Calculated properties

PET-OMat-S (machine-learned potential) gives Cd3PbS4 (space group Cmmm, No. 65) an energy of formation of -0.50 eV/atom.
PET-MAD-S 1.6 (machine-learned potential) predicts that W4GaSe8 (space group F-43m, No. 216) has a lowest optical phonon at the zone centre (negative if imaginary) of 79.91 cm⁻¹.
optB88-vdW gives SiGe (space group R-3m, No. 166) a calculated smallest direct gap of 0.369 eV.
DFT (PBEsol) gives Li2O (space group Fm-3m, No. 225) (+3.6% biaxial strain in the (110) plane) an energy relative to the unstrained cell of 10.45 meV/atom and a mean in-plane stress, positive in tension of 6.086 GPa.
r2SCAN meta-GGA gives LiVS2 (space group C2/m, No. 12) a largest spin moment on one atom of 1.747 μB.
r2SCAN meta-GGA predicts that Hf3Nb2C5 (space group R-3m, No. 166) (at 5 GPa) has a change in volume of -1.756 %.
rev-vdW-DF2 predicts that h-BN (-2.4% uniaxial strain along [0001], other dimensions held) (remark: without LO-TO splitting) has a top optical phonon of 1346 cm-1. Measurements on unstrained BN (hexagonal, AA' stacking, P63/mmc) find a highest zone-centre phonon of 1366 cm⁻¹ (Raman spectroscopy).
PET-OMat-S+D3(BJ) (machine-learned potential) gives BaSrTiSnO6 (space group Pmmm, No. 47) (at 2.5 GPa) a lowest optical phonon at the zone centre (negative if imaginary) of -221.7 cm⁻¹.
DFT (PBE) gives La4Fe3Si5 (space group Amm2, No. 38) a calculated gap between filled and empty bands at the mesh's k-points, which can be wider than the band gap (0 if under 0.1 eV) of 0.00 eV.
GW (G0W0 from LDA) gives PbBrI (space group P3m1, No. 156) a calculated band gap of 3.44 eV.
SevenNet-0 (machine-learned potential) gives LuTaN2F2 (space group P-4m2, No. 115) a volume of 11.8 Å³/atom.
DFT-LDA gives SbVTe4 (space group P-6m2, No. 187) a density of states within about 0.2 eV of the Fermi level of 0.657 states/eV per atom, a spin polarisation near the Fermi level of -21.65 % and a largest spin moment on one atom of 0.699 μB.